cubic Al<sub>4</sub>MgLa (F-43m)
functional: MACE-MPA-0 (machine-learned potential)
remark: without LO-TO splitting
top zone-centre optical mode: 338 cm^-1

tetragonal Ga<sub>2</sub>HgHf (P4/mmm)
functional: DFT-r2SCAN
remark: without LO-TO splitting
top zone-centre optical mode: 186 cm^-1

rhombohedral In<sub>4</sub>Ga<sub>3</sub>P<sub>5</sub>Bi<sub>2</sub> (R3m)
functional: PET-OMat-S (machine-learned potential)
remark: without LO-TO splitting
top zone-centre optical mode: 218 cm^-1

cubic CdZnAg<sub>4</sub>O<sub>8</sub> (F-43m)
functional: SevenNet-l3i5 (machine-learned potential)
remark: without LO-TO splitting
top zone-centre optical mode: 504 cm^-1

monoclinic Sn<sub>4</sub>Cu<sub>3</sub>Au (C2/m)
functional: PET-MAD-S 1.6 (machine-learned potential)
remark: without LO-TO splitting
top zone-centre optical mode: 221 cm^-1

cubic plutonium monosilicide (F-43m)
functional: DFT-HSE06
remark: not the ground state; without LO-TO splitting
top zone-centre optical mode: 248 cm^-1

monoclinic AlAgMgSe<sub>3</sub> (Cm)
functional: PET-OMat-S+D3(BJ) (machine-learned potential)
remark: without LO-TO splitting
top zone-centre optical mode: 392 cm^-1

monoclinic C<sub>10</sub>H<sub>6</sub>Tl<sub>2</sub>F<sub>4</sub>N<sub>4</sub> (C2/m), pressurized to 1 GPa
functional: HSE06+D3(BJ)
remark: without LO-TO splitting
top zone-centre optical mode: 3344 cm^-1

KNCO (R3m)
functional: DFT-r2SCAN
remark: without LO-TO splitting
top zone-centre optical mode: 2234 cm^-1

Ta12Cu3Ni (I4/mmm)
functional: DFT-PBEsol
remark: without LO-TO splitting
top zone-centre optical mode: 221 cm^-1

orthorhombic Zn<sub>3</sub>STe<sub>2</sub> (Imm2)
functional: PET-OMat-S (machine-learned potential)
remark: without LO-TO splitting
top zone-centre optical mode: 281 cm^-1

trigonal Al<sub>2</sub>MoTi<sub>3</sub> (P-3m1)
functional: PET-OMAD-S (machine-learned potential)
remark: without LO-TO splitting
top zone-centre optical mode: 367 cm^-1

orthorhombic AuAg<sub>2</sub>Pd<sub>4</sub> (Immm)
functional: SevenNet-0 (machine-learned potential)
remark: without LO-TO splitting
top zone-centre optical mode: 168 cm^-1

monoclinic C<sub>6</sub>H<sub>16</sub>ClIN<sub>2</sub>Zn (C2/c), pressurized to 1 GPa
functional: SevenNet-l3i5+D3(BJ) (machine-learned potential)
remark: without LO-TO splitting
top zone-centre optical mode: 3103 cm^-1

monoclinic Pt<sub>5</sub>S (C2/m)
functional: DFT-PBEsol
remark: without LO-TO splitting
top zone-centre optical mode: 419 cm^-1

tetragonal SnInAu<sub>2</sub> (P4/mmm)
functional: HSE12s
remark: without LO-TO splitting
top zone-centre optical mode: 189 cm^-1

cubic RhRuMnGe (F-43m)
functional: DFT-PBEsol
remark: without LO-TO splitting
top zone-centre optical mode: 251 cm^-1

Ta3SiC (Cmcm)
functional: DFT-PBEsol
remark: without LO-TO splitting
top zone-centre optical mode: 748 cm^-1

monoclinic Cu<sub>3</sub>Ag<sub>5</sub> (P2/m)
functional: DFT-PBEsol
remark: without LO-TO splitting
top zone-centre optical mode: 220 cm^-1

CrMoV8 (C2/m)
functional: MACE-MPA-0 (machine-learned potential)
remark: without LO-TO splitting
top zone-centre optical mode: 279 cm^-1

Na2MgTiS4 (I-42m)
functional: DFT-r2SCAN
remark: without LO-TO splitting
top zone-centre optical mode: 428 cm^-1

tetragonal CuRuW (I4mm)
functional: SG4
remark: without LO-TO splitting
top zone-centre optical mode: 237 cm^-1

rhombohedral CdHgSTe (R3m)
functional: Stillinger-Weber (force field)
remark: without LO-TO splitting
top zone-centre optical mode: 328 cm^-1

tetragonal CuFe<sub>4</sub>Ta<sub>5</sub> (P4/mmm)
functional: PET-OMat-S (machine-learned potential)
remark: without LO-TO splitting
top zone-centre optical mode: 191 cm^-1

rhombohedral CrMg<sub>3</sub>O<sub>6</sub> (R3)
functional: MACE-MPA-0 (machine-learned potential)
remark: without LO-TO splitting
top zone-centre optical mode: 648 cm^-1

Ni2CoAl3 (P3m1)
functional: MACE-MPA-0 (machine-learned potential)
remark: without LO-TO splitting
top zone-centre optical mode: 340 cm^-1

MoW3Co8 (P-4m2)
functional: SevenNet-l3i5 (machine-learned potential)
remark: without LO-TO splitting
top zone-centre optical mode: 388 cm^-1

wurtzite lithium bromide, pressurized to 1.5 GPa
functional: DFT-PBEsol
remark: without LO-TO splitting
top zone-centre optical mode: 360 cm^-1
experimental value: LiBr (Fm-3m): highest zone-centre phonon = 170 cm⁻¹ (film, far-infrared transmission)

tetragonal FeSc<sub>2</sub>Mg (P4/mmm), biaxially strained by +2% in the (001) plane, cell otherwise fixed
functional: DFT-r2SCAN
remark: without LO-TO splitting
top zone-centre optical mode: 284 cm^-1

tetragonal Mg<sub>4</sub>RbPAs<sub>2</sub> (P4/mmm)
functional: DFT-r2SCAN
remark: without LO-TO splitting
top zone-centre optical mode: 327 cm^-1

monoclinic FeZr<sub>2</sub>Si<sub>2</sub> (C2/m)
functional: DFT-HSE06
remark: without LO-TO splitting
top zone-centre optical mode: 460 cm^-1

hexagonal FeHfSb (P6<sub>3</sub>mc)
functional: SevenNet-0 (machine-learned potential)
remark: without LO-TO splitting
top zone-centre optical mode: 205 cm^-1